We ran rVV10 on rhombohedral MoNbHfS6 (R3) (remark: not the ground state) and found that its density is 5.099 g/cm³, its mean distance to the nearest neighbour is 2.496 Å, its lattice constant a is 5.990 Å, its lattice constant c is 17.60 Å and its mean distance from the Mo site to its 6 nearest neighbours is 2.489 Å.

We ran TASK on monoclinic CuLiRbAs (P21/m) (under biaxial strain of +3% in the (001) plane) (remark: doubtful) and found that its hole mass (harmonic mean over directions) is 0.553 m_e.

We ran r²SCAN on tetragonal Co2ZrSi3 (I4/mmm) and found that its density is 5.884 g/cm³, its mean distance to the nearest neighbour is 2.321 Å, its lattice constant a is 3.784 Å, its lattice constant c is 23.13 Å and its mean distance from the Co site to its first shell of neighbours is 2.232 Å.

We ran GGA-PBEsol on tetragonal CoFe7 (I4/mmm) and found that its shear modulus (Hill average) is 100.1 GPa, its Young's modulus (Hill average) is 258.4 GPa, its elastic constant C11 is 352.3 GPa, its elastic constant C12 is 110.2 GPa, its elastic constant C13 is 154.6 GPa and its elastic constant C33 is 302.6 GPa.

We ran AM05 on cubic GaAu2Mn (Fm-3m) (same cell size and shape as MnRh2Ga) and found that its density of states within about 0.2 eV of the Fermi level is 0.330 states/eV per atom, its mean Fermi velocity is 8.527 10⁵ m/s, its spin polarisation near the Fermi level is -10.73 % and its largest spin moment on one atom is 3.409 μB.

When tetragonal selenium trioxide (SeO3) (P-421c) (under 4 GPa) is calculated with rev-vdW-DF2, the volume is 13.0 Å³/atom. As measured, SeO3 (P-421c) at ambient pressure has a volume of 15.32 Å³/atom (diffraction).

When AgBGeS4 (I-4) is calculated with HSE, the volume is 20.0 Å³/atom.

We ran HSE on CaNi4Sb2 (R-3m) and found that its calculated band gap is 0.00 eV.

We ran GGA-PBEsol on Li7Mn5O12 (P2/m) (-1% biaxial strain in the (100) plane) and found that its longest distance from Mn to its first shell of neighbours is 1.963 Å and its strain normal to the (100) plane is 0.575 %.

We ran SG4 on ZnY2Pd3 (P4/mmm) and found that its calculated band gap is 0.00 eV.

We ran r²SCAN on orthorhombic CuCaO2 (Cmmm) (under biaxial strain of +1.5% in the (010) plane) and found that its longest distance from O to its first shell of neighbours is 1.961 Å and its strain normal to the (010) plane is -0.484 %.

We ran GGA-PBEsol on tetragonal AgNiPt4 (P4/mmm) (AFM stacking of FM (110) layers) (remark: doubtful: differences from other cells or methods may come from unequal k-meshes, smearings or other settings) and found that its density of states within about 0.4 eV of the Fermi level is 1.253 states/eV per atom.

When cubic NiPdScMg (F-43m) is calculated with PET-OMat-S (machine-learned potential), the volume is 16.1 Å³/atom.

We ran G0W0+BSE on orthorhombic VTlF8 (Amm2) (same cell size and shape as TlNbF8) and found that its binding energy of the lowest direct exciton is 2.468 eV.

When Mg2Zn3S5 (I-4m2) is calculated with HSE, the calculated band gap is 3.68 eV.

We ran GGA-PBEsol on K2MgGeS4 (I-42m) and found that its bulk modulus is 28 GPa.